| Compound | Space group | System | Theory | Remark | Result | measured |
|---|---|---|---|---|---|---|
| Sr2CuGa | R3m | - | rev-vdW-DF2 | - | density of states within about 0.4 eV of the Fermi level 0.796 states/eV per atom | - |
| (010) CaMg5Sn6 surface | C2/m | 21.5 Å thin film | optPBE-vdW | - | density of states within about 0.2 eV of the Fermi level 0.463 states/eV per atom | - |
| BaPd8P2 | C2/m | - | DFT (r2SCAN) | - | density of states within about 0.4 eV of the Fermi level 0.401 states/eV per atom | - |
| two-layer pseudowollastonite (CaSiO3) | C2/c | Sb substituting for Ca (site 2 of 2), 1 in 6 | DD-r2SCANH | doubtful | computed widest gap near the Fermi level 3.846 eV | - |
| (010) MgZn2O3 surface | Cc | 14.5 Å thin film | hybrid DFT (HSE06) | - | computed smallest direct gap 3.323 eV | MgZn2O3 (alloy, P63mc): band gap = 3.99 eV (film, optical transmission) |
| (10-11) Ni2AuIn4 surface | R-3m | 7.2 Å thin film | DFT (LDA) | doubtful: it includes the strain energy of another functional's geometry | surface energy 1.14 J/m² | - |
| AlBN2 | P-4m2 | neutral B vacancy, 32 atoms per supercell, pure elements as reference | DFT (LDA) | doubtful: it includes the strain energy of another functional's geometry | defect formation energy 6.68 eV | - |
| Sc2GaAl3N6 | P4mm | Ti dopant on a Sc site (site 1 of 2), substituted fraction x = 1/8 | DFT (PBEsol) | - | substitution energy 0.34 eV | - |
| Na2BiInSe4 | P2/m | - | hybrid DFT (HSE06) | - | energy of formation -0.84 eV per atom | - |
| H2NiC2N4 | Pnnm | Ga substituting for Ni, 1 in 4 | DD-RSH-CAM | doubtful | computed widest gap near the Fermi level 3.001 eV | - |
| copper(II) tetracyanoborate | - | neutral C vacancy (site 1 of 3) in a sheet, supercell of 19 atoms | DFT (PBEsol) | doubtful | ionization potential 7.65 eV | - |
| Cd2Hg4Se5S | P1 | - | DFT (r2SCAN) | - | energy of formation -0.40 eV per atom | - |
| Fe4Ni | R-3m | - | DFT (PBEsol) | doubtful | transverse speed of sound in a polycrystal 3.975 km/s; elastic Debye temperature 604.1 K | - |
| Mg2Y3In | P-3m1 | - | DFT (PBEsol) | - | energy of formation -0.29 eV per atom | - |
| wurtzite cadmium sulfide | P63mc | - | r2SCAN0 | - | computed widest gap near the Fermi level 3.231 eV; computed gap between filled and empty levels 3.231 eV | band gap = 2.58 eV (at 1.3 K) |
| ZrNbMn4 | P-3m1 | - | hybrid DFT (HSE06) | doubtful: the cells may be in different spin or electronic states, so their differences needn't come from the stated change | density of states within about 0.4 eV of the Fermi level 0.589 states/eV per atom | - |
| Cd3HgSe4 | Pm | P dopant on a Se site (site 3 of 4), P doping level: 12.5% | DFT (r2SCAN) | - | lattice constant a 7.081 Å; lattice constant b 4.300 Å; lattice constant c 7.475 Å; mean distance from the doped site to its 4 nearest neighbours 2.493 Å; change in volume per atom -2.030 % | - |
| Ag2SnSb | P21/m | neutral Ag vacancy (site 2 of 2), 32-atom cell | hybrid DFT (HSE06) | - | density of states within about 0.4 eV of the Fermi level 0.319 states/eV per atom | - |
| HfSn2S4Se2 | C2/m | freestanding sheet, 1L nanosheet | r2SCAN+rVV10 | doubtful: it includes the strain energy of another functional's geometry | energy of formation -0.83 eV per atom | - |
| LiSb3O4Cl2 | Amm2 | - | DFT (LDA) | - | computed widest gap near the Fermi level 1.725 eV; computed gap between filled and empty levels 1.725 eV | - |
| (001) NbWB surface | Cmcm | 4.7 Å thin film | DFT (r2SCAN) | - | surface energy 3.78 J/m² | - |
| Ga3Al4P7 | R3 | neutral P on the Al site (site 2 of 2), supercell of 28 atoms | hybrid DFT (HSE06) | - | computed widest gap near the Fermi level 1.411 eV; computed gap between filled and empty levels 0.575 eV | - |
| AgGa2Al5 | C2/m | neutral Ga vacancy, supercell of 32 atoms | DFT (r2SCAN) | - | density of states within about 0.4 eV of the Fermi level 0.344 states/eV per atom | - |
| Y4Sc3 | I4/mmm | (101) surface, 3.4 Å film | hybrid DFT (HSE06) | - | computed band gap 0.00 eV | - |